With SOGGA11, we obtain for rhombohedral Hg4CdSeTe4 [R3m] an E_f of -0.33 eV per atom.

With PET-OMAD-S+D3(BJ) (machine-learned potential), we obtain for α-plumbic oxide (+1% uniaxial strain along [100]) a strain energy of 0.375 meV/atom and a uniaxial stress (tension positive) of 0.920 GPa.

With rVV10, we obtain for orthorhombic CdPbS2 [Amm2] a lowest ω_opt(Γ) (< 0 if imaginary) of -41.34 cm^-1.

With PET-OMat-S (machine-learned potential), we obtain for tetragonal AuIrSr4 [P4/mmm] a bulk modulus of 31 GPa.

Calculations on tetragonal AlGa2Ta [I-4m2] with PBEsol yield a bulk modulus of 144 GPa.

Calculations on tetragonal Zn4HgSSe4 [I-4m2] with LDA (remark: doubtful: the result may owe much to the strain of another method's geometry) yield a calculated VBM–CBM gap of 0.45 eV.

Calculations on monoclinic SnPb2CaTe4 [P2/m] with DD-RSH-CAM yield a calculated lowest direct bandgap of 0.744 eV.

With PBEsol, we obtain for trigonal Ga5InP5Sb [P3m1] (-1.2% biaxial strain in the (0001) plane) a strain energy of 3.414 meV/atom and a mean in-plane normal stress in the tension-positive convention of -2.068 GPa.

With PBEsol, we obtain for rhombohedral AlCo3Sc2 [R-3m] an E_f of -0.44 eV per atom.

With BEEF-vdW, we obtain for rhombohedral Cs2SN2 [R-3m] a calculated VBM–CBM gap of 1.04 eV.

Calculations on tetragonal Hg2CdZnTe4 [P-42m] with HISS yield a calculated lowest direct bandgap of 1.106 eV.

Calculations on inverse spinel magnesium orthostannate [Imma] with LDA yield a calculated VBM–CBM gap of 2.59 eV.

Calculations on MnFe2Ni [P4/mmm] (at 2.5 GPa) with HSEsol yield an electronic DOS in a window of about ±0.2 eV centered on the Fermi energy of 0.364 states/eV per atom, a spin polarisation in the vicinity of the Fermi level of -47.19 % and a maximum local spin moment of 3.913 μB.

With LDA+U, we obtain for trigonal Ce2O2S [P-3m1] a maximum local spin moment of 0.904 μB.

With PBEsol, we obtain for Lu3Sb2S [P-3m1] (on the lattice of Sc3Sb2S) a 300 K lattice-scattering resistivity in the basal plane of 21.20 μΩ cm, a c-axis ρe-ph at 300 K of 39.82 μΩ cm, an electron-phonon coupling strength λ of 0.288 and an electronic MFP λe (T = 300 K) of 9.599 nm.

With r2SCAN, we obtain for orthorhombic TiZr3N4O2 [Amm2] an average electronic part of the relative permittivity of 5.827 and an isotropically averaged refractive index n(λ → ∞) of 2.414.

Calculations on BaIn2AgZn [I4mm] (on the lattice of BaMg2AgZn) with PBEsol (remark: without LO-TO splitting) yield a maximum zone-center phonon frequency (no LO-TO splitting) of 147 cm^-1.

With LDA, we obtain for fluorite cadmium difluoride a volume of 12.5 A^3/atom. Experimentally, CdF2 (Fm-3m) has a volume of 13.03 Å³/atom (diffraction).

Calculations on LiHfPtGa [F-43m] with r2SCAN+rVV10 yield a me* of 1.75 m_e.

Calculations on trigonal Bi2Se3 (dibismuth triselenide) [P-3m1] with optB88-vdW yield an E_f of -0.43 eV per atom. When Bi2Se3 (R-3m) is measured, the formation enthalpy is -33.9 kcal/mol (298 K, free-energy function of solid estimated, Knudsen effusion).

With r2SCAN+SOC, we obtain for tetragonal W4La2SiGe3C2 [I4mm] an electronic DOS in a window of about ±0.4 eV centered on the Fermi energy of 0.395 states/eV per atom and a LaW2Si2C–LaW2Ge2C mixing energy (P4/mmm endmembers as reference) of -2.655 meV/atom.

Calculations on C16 Zr2Ni with r2SCAN yield a volume of 18.3 A^3/atom. Measurements on Zr2Ni (I4/mcm) find a volume of 18.32 Å³/atom (diffraction).

Calculations on hexagonal CuInLa2Si2 [P-6m2] with r2SCAN (remark: doubtful: two programs disagree under PBEsol) yield a ρ0λ along c of 112.1 10⁻¹⁶ Ω m².

Calculations on hexagonal SiSn [P63mc] with r2SCANh yield a volume of 27.0 A^3/atom.

Calculations on tetragonal AlCuTa [P4/nmm] with HSE06 yield a calculated VBM–CBM gap of 0.00 eV.

Calculations on cubic Ni4ZrMg [F-43m] with PBEsol yield an intraband plasma frequency ωp (isotropic average) of 2.530 eV, an orientation-averaged ρλ product of 22.43 10⁻¹⁶ Ω m², an isotropic Poisson ratio (VRH) of 0.296, an aggregate compressional wave velocity VP of 6.072 km s⁻¹, an aggregate shear-wave velocity VS of 3.267 km s⁻¹ and a Debye temperature from elastic wave velocities of 462.3 K.

Calculations on trigonal ZnCdS2 [P3m1] with HSE06 yield a calculated lowest direct bandgap of 2.321 eV.

Calculations on tetragonal RuAlAs [P4/nmm] (on the lattice of MgRuAs) with r2SCAN yield a ρ0λ along c of 27.34 10⁻¹⁶ Ω m².

With HSE06, we obtain for monoclinic PtMo [P21/m] an electronic DOS in a window of about ±0.2 eV centered on the Fermi energy of 0.634 states/eV per atom.

With vdW-DF-C09, we obtain for NbAu2 [Cmcm] an electronic DOS in a window of about ±0.2 eV centered on the Fermi energy of 0.563 states/eV per atom.

With PET-OMAD-S (machine-learned potential), we obtain for orthorhombic AlScN2 [Pmmm] an E_f of -1.66 eV per atom.

With PBEsol, we obtain for rhombohedral In4CdP4S [R3m] (remark: without LO-TO splitting) a maximum zone-center phonon frequency (no LO-TO splitting) of 326 cm^-1.